Calculated properties

We ran MACE-MPA-0 (machine-learned potential) on rocksalt GaN (space group Fm-3m) and found that its Debye temperature from elastic constants is 617.8 K. In the lab, GaN (wurtzite, P63mc) shows a Debye temperature of 600 K.
We ran PBEsol+D3(BJ) on Au3 Na1 Se2 (space group P-3m1) and found that its Debye temperature from elastic constants is 120.5 K.
When Au1 Co1 Sn8 (space group C222) is calculated with DFT-PBE, the Debye temperature from elastic constants is 205.4 K.
We ran DFT-PBEsol on B1 CrN (remark: not the ground state) and found that its Debye temperature from elastic constants is 634.5 K.
When N2 O1 Si1 Ti1 (space group Cc) is calculated with DFT-PBEsol, the Debye temperature from elastic constants is 546.7 K.
When Heusler MnCo2Si (space group Fm-3m) is calculated with DFT-PBE, the Debye temperature from elastic constants is 569.0 K. When MnCo2Si (Fm-3m) is measured, the Debye temperature is 520 K (calorimetric, low-temperature specific heat).
We ran DFT-PBE on InPb (space group R-3m) and found that its Debye temperature from elastic constants is 102.9 K.
We ran DFT-PBEsol on dhcp Al (space group P63/mmc) and found that its Debye temperature from elastic constants is 426.6 K. Experiment gives Al (fcc, Fm-3m) a Debye temperature of 394 K (mean value).